First-principles data

crystal  space group  system  functional  remark  highest Γ-point phonon frequency [cm^-1]  lab value
Ca3CTe  Pm-3m, No. 221  -1.5% [001] uniaxial strain  RPBE  without LO-TO splitting  352  -
ordered Mg0.6Zn0.4O  R-3m, No. 166  -  rigid-ion Morse (force field)  without LO-TO splitting  713  -
K3Cl2Br  P-3m1  -  DFT (PBE)  without LO-TO splitting  121  -
SnGeSi4  Imm2  -2.25% biaxial strain in the (001) plane, other dimensions held  PET-OMat-S (machine-learned potential)  without LO-TO splitting  477  -
MgScSe2I  I-4m2  -  optB86b-vdW  without LO-TO splitting  293  -
delta-HAlO2  Pmn21, No. 31  -  DFT (PBE)  without LO-TO splitting  2506  HAlO2 (boehmite, orthorhombic, Cmc21): highest zone-centre phonon = 3290 cm⁻¹ (powder, 300 K, FTIR)
Co3PtTe4  P2/m  -  MACE-MPA-0 (machine-learned potential)  without LO-TO splitting  199  -
SrCaZr2O6  Imm2  -  DFT (LDA)  without LO-TO splitting  800  -